- monoclinic C5H4F2OS2 in C2/c, no. 15, +1.5% (100) biaxial strain: r2SCAN+rVV10 average volume per atom 12.8 Å³ per atom
- monoclinic MgAg2SiTeSe3 in Cm, no. 8: OFR2 calculated lowest direct bandgap 0.805 eV
- CsNaBi2Ti4O12 in Amm2, -1% biaxial strain in the (001) plane: MACE-MPA-0 (machine-learned potential) average volume per atom 14.6 Å³ per atom
- orthorhombic FeCoPtNi in Pmmm, no. 47, uniaxial strain ε = +1.5% along [010]: WC D(E) averaged from about 0.2 eV below to about 0.2 eV above E_F 0.741 states/eV per atom, ⟨v_F⟩ 3.668 10⁵ m/s, spin polarization near the Fermi level -36.73 %, maximum site-projected spin moment 2.879 μB
- monoclinic CaMg5ZnCu in C2/m, no. 12: MACE-MPA-0 (machine-learned potential) B_0 35 GPa
- Sc3Pt2Ga in Immm, +1% biaxial strain in the (010) plane: r2SCAN D(E) averaged from about 0.2 eV below to about 0.2 eV above E_F 0.487 states/eV per atom, strain energy 1.524 meV per atom, mean in-plane normal stress in the tension-positive convention 1.417 GPa
- hexagonal Ru9Al in P-6m2, no. 187, -1.5% (11-20) biaxial strain: MS1 D(E) averaged from about 0.2 eV below to about 0.2 eV above E_F 0.720 states/eV per atom
- trigonal RuNi3Cu2 in P3m1, no. 156: r2SCAN calculated band gap 0.00 eV
- triclinic C11H24Cl6Ga2Te2 in P-1, no. 2: PBEsol+D3(BJ) calculated band gap 3.99 eV
- orthorhombic PtPdHgIn in Pmmm, no. 47, P = 12 GPa: r2SCAN lattice parameter along the a axis 3.737 Å, lattice constant b 4.182 Å, cell length c 4.216 Å, volumetric mass density 15.55 g/cm3, nearest-neighbor distance averaged over all atoms 2.804 Å, shortest center-to-vertex distance in the Pt coordination polyhedron 2.804 Å
- triclinic C18H12N4 in P-1, no. 2, P = 1.5 GPa: r2SCAN+D3(BJ) average volume per atom 9.5 Å³ per atom; vs measured: C18H12N4 (P-1) at ambient pressure: volume 11.19 Å³/atom (295 K, diffraction)
- Hf9Cd3CN2 in P-3m1, on the lattice of Ti9Cd3CN2: HSEsol calculated band gap 0.00 eV
- hexagonal ScPd6Sn2 in P-62m, no. 189: PET-MAD-S 1.6 (machine-learned potential) B_0 123 GPa
- tetragonal Ca4Zr3O10 in I4/mmm, no. 139: AM05 (remark: doubtful: it includes the strain energy of another functional's geometry) ΔH_f -3.20 eV per atom
- tetragonal CoPtAgAl3 in I4/mmm, no. 139: PBEsol B_0 148 GPa
- tetragonal NaAlSi in P4/nmm, no. 129: LDA calculated band gap 0.00 eV; vs measured: band gap 0 eV (a metal, no gap)
- monoclinic ZrSc5Ru8In2 in P2/m, no. 10: MACE-MPA-0 (machine-learned potential) (remark: without LO-TO splitting) highest phonon wavenumber at q = 0 (without LO–TO splitting) 228 cm^-1
- HgPb3S3Se in R3m: PBEsol average volume per atom 24.9 Å³ per atom
- Mg5Pd4Pt in P4/mmm, +1.12% shear strain between [100] and [001]: HSE06 calculated band gap 0.00 eV
- hexagonal Ba2PdNiSb2 in P-6m2, no. 187: r2SCAN stiffness matrix element C13 30.21 GPa, stiffness matrix element C33 77.06 GPa, stiffness matrix element C44 25.02 GPa, maximum site-projected spin moment 0.400 μB, Hill-averaged Poisson ratio 0.317, longitudinal sound speed in the polycrystalline material 3.642 km/s
- monoclinic Pd3TaTeSe7 in Pm, no. 6, uniaxial strain ε = -1.2% along [001]: r2SCAN+D3(BJ) lattice parameter along the a axis 5.581 Å, lattice constant b 3.664 Å, cell length c 12.73 Å, volumetric mass density 7.538 g/cm3, nearest-neighbor distance averaged over all atoms 2.515 Å, shortest center-to-vertex distance in the Pd coordination polyhedron 2.477 Å
- monoclinic HfSeTe in P21/m, no. 11: r2SCAN+D3(BJ) lattice parameter along the a axis 6.625 Å, lattice constant b 3.862 Å, cell length c 6.678 Å, volumetric mass density 7.488 g/cm3, nearest-neighbor distance averaged over all atoms 2.729 Å, β (conventional cell) 91.90 °
- alpha-cristobalite SiO2 in P41212, no. 92: rigid-ion Morse (force field) stiffness matrix element C44 69.61 GPa, Hill-averaged Poisson ratio -0.148, longitudinal sound speed in the polycrystalline material 5.247 km/s, speed of sound (shear waves, polycrystal) 3.943 km/s, elastic Debye temperature θ_D 532.1 K; vs measured: C44 67.2 GPa (single crystal, Brillouin scattering), Poisson's ratio -0.166 (α-cristobalite, 298 K, isotropic aggregate average from single-crystal elastic constants), Debye temperature 475 K (cristobalite, low-temperature limit); SiO2 (amorphous, fused quartz): longitudinal speed of sound 5.96 km/s; SiO2 (amorphous, vitreous silica): transverse speed of sound 3750 m/s (ultrasonics)
- monoclinic CuSiS2Se in C2/m, no. 12, +2.4% (001) biaxial strain: PBEsol+DMFT long-time d-shell moment in the paramagnet (maximum over sites) 0.080 μB, largest instantaneous d-shell magnetic moment 0.459 μB, quasiparticle mass enhancement factor m*/m_b 1.048
- trigonal TlCdCrBr6 in P312, no. 149: CAM-B3LYP calculated band gap 5.23 eV
- trigonal Hf4WSe8Te2 in P3m1, no. 156: rev-vdW-DF2 ΔH_f -0.98 eV per atom
- orthorhombic Al5PAs3Sb in Imm2, no. 44, same cell size and shape as Ga5PAs3Sb: r2SCAN calculated band gap 1.39 eV
- SrAl2ZrO6 in R32: PBEsol average volume per atom 10.2 Å³ per atom
- hexagonal MnPdP in P-62m, no. 189: HSE06 (remark: not the ground state) ΔH_f -0.65 eV per atom
- tetragonal CaAl2Te4 in I422, no. 97: CAM-B3LYP calculated band gap 4.61 eV
- tetragonal Cs2TaOI5 in I4mm, no. 107: WC calculated band gap 1.03 eV
- orthorhombic V2RhPt in Cmmm, no. 65: PBEsol speed of sound (shear waves, polycrystal) 3.309 km/s, elastic Debye temperature θ_D 460.5 K